Eu2Si5N8 (Pmn21): theory against experiment

Volume
- experiment: 12.11 Å³/atom (293 K, diffraction)
- calculated, r2SCAN meta-GGA: 12.05 Å³/atom
- calculated, PBE+U: 12.37 Å³/atom